r²SCAN predicts that Ni2Mo3O8 (nickel molybdenum oxide) (P63mc) has a spin moment of Ni of 1.63 μB. In experiments on it, the ordered moment is 1.1 μB (hexagonal, polar honeycomb M2Mo3O8 type, single crystal, for Ni, 2 K, single-crystal neutron diffraction).